Simulation summary

Within DFT-r2SCAN, orthorhombic MgAlGaO4 (space group Imma, #74) is found to have an atomic volume of 9.9 A^3/atom.
Within DFT-PBEsol, Lu2Cu2Co2As3P (space group C2) is found to have an atomic volume of 15.0 A^3/atom.
Within SevenNet-l3i5 (machine-learned potential), Ba2La6Te5S3 (space group Imm2) is found to have an atomic volume of 33.2 A^3/atom.
Within DFT-PBEsol, monoclinic Hf2PtGa2 (space group C2/m, #12) is found to have an atomic volume of 17.6 A^3/atom.
Within DFT-HSE06, Gd2S3-type Sc2O3 (space group Pnma) is found to have an atomic volume of 10.3 A^3/atom. As measured, Sc2O3 (Ia-3) has a volume of 11.96 Å³/atom (diffraction).
rhombohedral Sc4PtNi2Au (space group R-3m, #166) was studied in DFT-PBEsol, where its atomic volume equals 16.8 A^3/atom.
tetragonal ordered WRu3Si0.5Ge1.5 (space group I4mm, #107) was studied in DFT-r2SCAN, where its atomic volume equals 13.7 A^3/atom.
triclinic Cs4IrS3O (space group P1, #1) was studied in DFT-r2SCAN (remark: not the ground state), where its atomic volume equals 32.6 A^3/atom.
Within DFT-PBEsol, tetragonal CuO (space group P4_2/mmc, #131) is found to have an atomic volume of 10.7 A^3/atom. In experiments on CuO (C2/c), the volume is 10.13 Å³/atom (diffraction).
Within BEEF-vdW, cubic HfNiPdSn (space group F-43m, #216) is found to have an atomic volume of 17.0 A^3/atom.
Within SevenNet-0 (machine-learned potential), SmFeO3 (space group Pnma) is found to have an atomic volume of 12.1 A^3/atom. Experimentally, SmFeO3 (Pnma) has a volume of 11.64 Å³/atom (296 K, diffraction).
rhombohedral ScMn3Ni6Cu6 (space group R3, #146) was studied in DFT-PBEsol, where its atomic volume equals 12.0 A^3/atom.
Within DFT-PBEsol, triclinic ordered Ba2InTe1.5Se2.5 (space group P1, #1) is found to have an atomic volume of 33.0 A^3/atom.
Hf2Zr4S3 (space group P-1) was studied in DFT-r2SCAN, where its atomic volume equals 20.0 A^3/atom.
tetragonal MnFe2F8 (space group I-42m, #121) was studied in DFT-HSE06 (remark: not the ground state), where its atomic volume equals 11.7 A^3/atom.
rhombohedral LaScO3 (space group R3c, #161) was studied in AM05, where its atomic volume equals 13.1 A^3/atom. Measurements on LaScO3 (Pnma) find a volume of 13.31 Å³/atom (diffraction).
monoclinic AgCl4 (space group C2/m, #12) was studied in r2SCAN+rVV10, where its atomic volume equals 27.0 A^3/atom.
Within AM05, trigonal RbLiSnCl6 (space group P312, #149) is found to have an atomic volume of 31.3 A^3/atom.
cubic ordered CrFe2Al0.25Ga0.75 (space group P-43m, #215) was studied in optPBE-vdW (remark: doubtful), where its atomic volume equals 12.3 A^3/atom.
rhombohedral Zr2GaC (space group R-3m, #166) was studied in DFT-PBEsol, where its atomic volume equals 16.5 A^3/atom.
Within DFT-HSE06, monoclinic ordered Mg0.25Hg0.25Zn0.5S (space group Cm, #8) is found to have an atomic volume of 22.1 A^3/atom.
triclinic ReCr5 (space group P-1, #2) was studied in DFT-r2SCAN, where its atomic volume equals 12.0 A^3/atom.
Within MACE-MPA-0+D3(BJ) (machine-learned potential), monoclinic HfSn2S6 (space group C2/m, #12) is found to have an atomic volume of 22.0 A^3/atom.
Within MACE-MPA-0+D3(BJ) (machine-learned potential), monoclinic Bi5SbS9 (space group Cm, #8) is found to have an atomic volume of 25.5 A^3/atom.
tetragonal Rh5Zn4Si (space group P4/mmm, #123) was studied in SevenNet-0 (machine-learned potential), where its atomic volume equals 13.7 A^3/atom.
Within PET-OMAD-S (machine-learned potential), hexagonal SrPd2In (space group P6_3/mmc, #194) is found to have an atomic volume of 22.9 A^3/atom.
PbF3 (space group Fm-3m) was studied in r2SCAN+rVV10+SOC, where its atomic volume equals 22.5 A^3/atom.
monoclinic LaCN2Cl (space group P2_1/m, #11) was studied in DFT-PBEsol, where its atomic volume equals 15.5 A^3/atom. Measurements on it find a volume of 15.92 Å³/atom (diffraction).
hexagonal Pt2Cu (space group P6_3/mmc, #194) was studied in DFT-r2SCAN, where its atomic volume equals 14.2 A^3/atom.
Within r2SCAN+D3(BJ), monoclinic ordered Hf0.5Ti0.5S2 (space group C2/m, #12) is found to have an atomic volume of 20.7 A^3/atom.
CaYPS (space group R3m) was studied in MACE-MPA-0 (machine-learned potential), where its atomic volume equals 23.5 A^3/atom.
monoclinic ordered BaLaSi0.5Ge1.5 (space group Cm, #8) was studied in DFT-PBEsol, where its atomic volume equals 28.6 A^3/atom.